When a sheet of 3R-S2W (number of layers: 2) is calculated with DFT-PBE (remark: doubtful), the electron affinity is 3.83 eV.
We ran DFT-r2SCAN on tungsten replacing molybdenum (W_Mo) in MoN in #38 (doped at 1 in 16, biaxially strained by -3% in the (10-10) plane) and found that its DOS within ~0.4 eV of EF is 0.514 states/eV per atom.
We ran DFT-PBE on MnZn3 in #194 and found that its average volume per atom is 14.1 Å3/atom. As measured, MnZn3 (Pm-3m) has a volume of 14.38 Å³/atom (diffraction).
We ran DFT-PBEsol on the (001) surface of NbPS in Immm (11.9 Å film) and found that its average nearest-neighbor distance is 2.435 Å, its separation of the film's two opposite outermost atomic planes is 10.63 Å and its minimum interatomic distance is 2.244 Å.